First-principles data

Eu2ZrNb2O10 (C2/c) / r²SCAN / enthalpy of formation -3.25 eV/atom
brannerite-type V2MnO6 / HSE / computed minimum direct band gap 2.11 eV [experiment: smallest direct gap 1.44 eV (powder, diffuse reflectance)]